Within PBE, monoclinic LuTiO$_{3}$Cl (#12) (-1.6% (010) biaxial strain) is found to have a maximum first-shell Lu–neighbour separation r$_{max}$ of 2.374 Å and a strain perpendicular to the (010) plane of 1.134 %.

CeRu2Si2 (I4/mmm) (-1% biaxial strain in the (001) plane) was studied in RPBE (remark: doubtful), where its electronic density of states near the Fermi level (within about 0.2 eV) equals 1.142 states/eV per atom.

1T-palladium ditelluride (at 6 gigapascals) was studied in PBE, where its electronic density of states near the Fermi level (within about 0.2 eV) equals 0.504 states/eV per atom.

monoclinic Cu$_{2}$InGaO$_{4}$ (#12) was studied in PBEsol, where its calculated smallest direct gap equals 0.719 eV.

Within PET-MAD-S 1.6 (machine-learned potential), Rb2Sn2H5Br (P4/mmm) is found to have a ΔH$_{f}$ of -0.15 eV per atom.

orthorhombic Pb$_{2}$HfTiO$_{6}$ (#25) was studied in PBEsol, where its ΔH$_{f}$ equals -2.53 eV per atom.

orthorhombic MnFePdNi$_{5}$ (#38) was studied in PET-OMat-S (machine-learned potential), where its V/N equals 11.8 Å³/atom.

Within PET-OMAD-S (machine-learned potential), alpha-tellurium(IV) oxide (#92) (-1.5% (100) biaxial strain) is found to have a strain-induced change in total energy of 1.727 meV per atom and an average in-plane stress (tensile positive) of -1.381 GPa.

trigonal NbPtS$_{2}$Se$_{2}$ (#156) was studied in PBE+D3(BJ), where its V/N equals 20.2 Å³/atom.

orthorhombic FeCoNi$_{2}$ (#25) (under uniaxial strain of -0.5% in the [001] direction) was studied in MACE-MPA-0 (machine-learned potential), where its strain-induced change in total energy equals 0.196 meV per atom and its uniaxial stress (tension positive) equals -1.131 GPa.

orthorhombic Cs$_{2}$Ni$_{3}$P$_{2}$I$_{2}$ (#42) (-1% (100) biaxial strain) was studied in PBEsol, where its V/N equals 28.1 Å³/atom.

orthorhombic Mg$_{2}$CrMoO$_{8}$ (#38) (under uniaxial strain of -2.25% in the [100] direction) was studied in PBEsol, where its maximum first-shell O–neighbour separation r$_{max}$ equals 1.794 Å and its mean lateral strain ε$_{lat}$ equals 0.408 %.

SnGe3Se2Te2 (Pm) was studied in LDA, where its calculated smallest direct gap equals 0.528 eV.

Within LDA, Na2AgI3 (P-3m1) (+1.6% biaxial strain in the (0001) plane) (remark: without LO-TO splitting) is found to have a maximum zone-center phonon frequency (no LO-TO splitting) of 179 cm⁻¹.

Within r2SCAN, monoclinic Sr$_{4}$SbNbS$_{8}$ (#12) (constrained to the Ba$_{4}$SbNbS$_{8}$ lattice) (remark: doubtful: the average over energy may be far from the value at the Fermi level itself, and can even change the other way) is found to have an electronic density of states near the Fermi level (within about 0.4 eV) of 0.164 states/eV per atom.

Within AIREBO (force field), C (Fd-3m) (-0.75% biaxial strain in the (111) plane) is found to have a strain-induced change in total energy of 2.855 meV per atom and an average in-plane stress (tensile positive) of -11.07 GPa.

cubic InB$_{3}$N$_{4}$ (#215) was studied in LDA, where its orientationally averaged effective hole mass (harmonic average) equals 1.074 m₀, its G$_{H}$ equals 157.9 GPa, its VRH Young's modulus equals 401.4 GPa, its single-crystal elastic constant C11 equals 477.1 GPa and its single-crystal elastic constant C12 equals 199.0 GPa.

Within PET-OMAD-S (machine-learned potential), tetragonal ZrHfC$_{2}$ (#123) is found to have a ΔH$_{f}$ of -0.97 eV per atom.

Within PET-OMat-S (machine-learned potential), rhombohedral Fe$_{3}$InO$_{6}$ (#146) is found to have a wavenumber of the lowest-lying optical phonon at the Brillouin zone centre (negative if imaginary) of 137.8 cm⁻¹.

rhombohedral Si$_{7}$C$_{6}$Ge (#160) (at 6 gigapascals) was studied in rev-vdW-DF2, where its length of lattice vector a equals 3.037 Å, its length of lattice vector c equals 60.20 Å, its density ρ equals 3.537 g/cm3, its average nearest-neighbour interatomic distance equals 1.909 Å, its minimum distance from Ge to its nearest neighbors equals 2.469 Å and its maximum first-shell Ge–neighbour separation r$_{max}$ equals 2.469 Å.

tetragonal AlGaAs$_{2}$ (#115) (+1.6% (001) biaxial strain) was studied in PBE, where its V/N equals 24.3 Å³/atom.

Within GFN1-xTB (tight binding), hexagonal W$_{3}$ZrS$_{4}$Se$_{4}$ (#187) (-1.2% (0001) biaxial strain) (remark: doubtful: it relaxed to a cell whose proportions differ from the given one's by over 8%) is found to have a strain-induced change in total energy of 3.748 meV per atom and an average in-plane stress (tensile positive) of -2.353 GPa.

Within r2SCAN, hexagonal TaNbCo$_{3}$Cu$_{3}$ (#187) (-1.2% (11-20) biaxial strain) is found to have a length of lattice vector a of 5.178 Å, a length of lattice vector c of 4.151 Å, a density ρ of 10.91 g/cm3, an average nearest-neighbour interatomic distance of 2.507 Å, a minimum distance from Co to its nearest neighbors of 2.508 Å and a maximum first-shell Co–neighbour separation r$_{max}$ of 2.728 Å.

Within r2SCAN, Ba10InAl10Pb (Pmm2) is found to have a ΔH$_{f}$ of -0.40 eV per atom.

cubic Y2O3 (Ia-3) (+2.4% biaxial strain in the (001) plane, other dimensions held) was studied in r2SCAN, where its calculated E$_{g}$ equals 4.44 eV. Measurements on unstrained Y2O3 (Ia-3) find a band gap of 5.6 eV (approximate value).

trigonal MgZnTe$_{2}$ (#156) (-1.2% (0001) biaxial strain) was studied in PBEsol, where its CBM effective mass equals 0.12 m₀.

Within vdW-DF-cx, CsCl-type iron monoaluminide is found to have a calculated E$_{g}$ of 0.00 eV. As measured, FeAl (Pm-3m) has a band gap of 0 eV (metallic, no gap).

bixbyite indium sesquioxide (-2% (001) biaxial strain) was studied in PET-OMAD-S (machine-learned potential), where its V/N equals 12.9 Å³/atom. In experiments on unstrained In2O3 (Ia-3), the volume is 12.94 Å³/atom (diffraction).

Ga2AlAs3 (Imm2) (+2% biaxial strain in the (001) plane) was studied in PET-OMAD-S+D3(BJ) (machine-learned potential), where its wavenumber of the lowest-lying optical phonon at the Brillouin zone centre (negative if imaginary) equals 70.97 cm⁻¹.

15R-zinc(II) sulfide (under uniaxial strain of -0.5% in the [1-100] direction) was studied in SevenNet-0 (machine-learned potential), where its strain-induced change in total energy equals 0.137 meV per atom and its uniaxial stress (tension positive) equals -0.429 GPa.

Within PBEsol, double perovskite Ba2MgWO6 (Fm-3m) (+1.6% biaxial strain in the (001) plane) is found to have a V/N of 13.4 Å³/atom. Experimentally, unstrained Ba2MgWO6 (Fm-3m) has a volume of 13.32 Å³/atom (diffraction).

α-germanium was studied in PBEsol (remark: without LO-TO splitting), where its maximum zone-center phonon frequency (no LO-TO splitting) equals 289 cm⁻¹. When it is measured, the highest zone-centre phonon is 300.6 cm⁻¹ (diamond, Raman).